First-principles data

Experiment gives Si3N4 (Fd-3m) a band gap of 5.05 eV. Within PBE0, β-Si3N4 [P63/m] is found to have a computed smallest direct gap of 6.653 eV.
ordered Mg0.5Zn0.5O [P-4m2] (-1.6% biaxial strain in the (110) plane) was studied in DFT (r2SCAN), where its mean electron mass equals 0.29 electron masses.
ordered In0.125Ga0.875Se [P3m1] (-1.5% biaxial strain in the (0001) plane) was studied in HSE06@PBE, where its computed band gap equals 1.68 eV.
Within GFN1-xTB (tight binding), ordered Sn0.3Ge0.4Si0.3 [Cm] (+3% biaxial strain in the (11-20) plane) is found to have an energy relative to the unstrained cell of 15.59 meV/atom and a mean in-plane stress, positive in tension of 3.109 GPa.
When BP (F-43m) is measured, the shear modulus is 136 GPa, the Young's modulus is 324 GPa, the C11 is 315 GPa (zincblende), the C12 is 100 GPa (293 K) and the C44 is 160 GPa (293 K). Within PBE+D3, zinc-blende BP [F-43m] is found to have a shear modulus (Hill average) of 166.4 GPa, a Young's modulus (Hill average) of 374.3 GPa, an elastic constant C11 of 347.2 GPa, an elastic constant C12 of 75.80 GPa and an elastic constant C44 of 190.7 GPa.
calomel (HgCl) (-1% biaxial strain in the (100) plane) was studied in rev-vdW-DF2, where its energy relative to the unstrained cell equals 0.644 meV/atom and its mean in-plane stress, positive in tension equals -0.350 GPa.
Within DFT (PBEsol), ordered Ge0.5Si0.5O2 [Cmmm] (+1.5% biaxial strain in the (001) plane) is found to have a longest distance from Si to its first shell of neighbours of 1.834 Å and a strain normal to the (001) plane of -0.811 %.
ferroelectric LiNbO3 [R3c] was studied in DFT (PBEsol), where its hole mass (harmonic mean over directions) equals 1.878 m_e.
Within DFT (PBE), the titanium hafnium silicide TiHf2Si6 [C222] is found to have a volume of 15.5 Å³ per atom.
Within DFT (PBE), the hafnium zirconium titanium nitride HfZrTiN3 [P3m1] (remark: doubtful: it includes the strain energy of another functional's geometry) is found to have an energy of formation of -1.68 eV per atom.
NbRu [P-6m2] was studied in DFT (PBE), where its computed band gap equals 0.00 eV.
Within DFT (PBEsol), the lithium bismuth oxide Li5BiO [F-43m] (at 2 GPa) is found to have a lattice constant a of 7.626 Å, a density of 3.889 g/cm³, a mean distance to the nearest neighbour of 2.100 Å, a shortest distance from Li to its first shell of neighbours of 1.675 Å, a longest distance from Li to its first shell of neighbours of 3.302 Å and a change in volume of -7.046 %.
the Mo-Ir compound Mo2Ir [Fm-3m] was studied in DFT (LDA), where its lowest optical phonon at the zone centre (negative if imaginary) equals 154.5 cm⁻¹.
the calcium lead ruthenium oxide CaPbRu2O6 [I-42m] was studied in SevenNet-l3i5 (machine-learned potential) (remark: without LO-TO splitting), where its top optical phonon equals 564 cm⁻¹.
In3Ga3As5Sb [Pm] (+2.25% shear strain between [001] and [010]) was studied in DFT (PBE), where its energy relative to the unstrained cell equals 1.044 meV/atom and its shear stress equals 0.552 GPa.
Within DFT (r2SCAN), rock-salt ScS (+2% biaxial strain in the (001) plane, other dimensions held) is found to have a lowest optical phonon at the zone centre (negative if imaginary) of 277.3 cm⁻¹.
ordered Ta0.5Nb0.5N [P-6] (+3% uniaxial strain along [0001], other dimensions held) was studied in DFT (PBEsol), where its density of states within about 0.4 eV of the Fermi level equals 0.141 states/eV per atom, its energy relative to the unstrained cell equals 18.64 meV/atom and its uniaxial stress, positive in tension equals 17.58 GPa.
Within DFT (PBE), the titanium iron tin carbide Ti2Fe4SnC [P4/mmm] (-3.6% biaxial strain in the (100) plane, other dimensions held) (remark: doubtful: it includes the strain energy of another functional's geometry) is found to have an energy relative to the unstrained cell of 142.5 meV/atom.
Fe2Co3Ag3 [Pmmm] was studied in EAM (force field), where its shear modulus (Hill average) equals 48.98 GPa and its Young's modulus (Hill average) equals 131.6 GPa.
Within PET-OMat-S (machine-learned potential), the copper gallium vanadium oxide Cu4GaVO8 [I-4m2] is found to have a bulk modulus of 80 GPa.
Within SCAN, VFeS2F2 [Pmm2] is found to have a density of states within about 0.2 eV of the Fermi level of 0.586 states/eV per atom, a spin polarisation near the Fermi level of 6.63 % and a largest spin moment on one atom of 2.908 μB.
Zr2SSe3 [P-3m1] was studied in PBE+D3(BJ), where its density equals 5.303 g/cm³, its mean distance to the nearest neighbour equals 2.658 Å, its lattice constant a equals 3.634 Å, its lattice constant c equals 24.72 Å and its mean distance from the Zr site to its 6 nearest neighbours equals 2.671 Å.
ordered Ge0.75Si0.25O2 [C2] (-0.8% biaxial strain in the (010) plane) was studied in DFT (PBE), where its static permittivity equals 5.2.
Within PBE0+D3(BJ)-ATM, ordered Sc0.75Ga0.25N [P4/mmm] is found to have a computed smallest direct gap of 1.940 eV.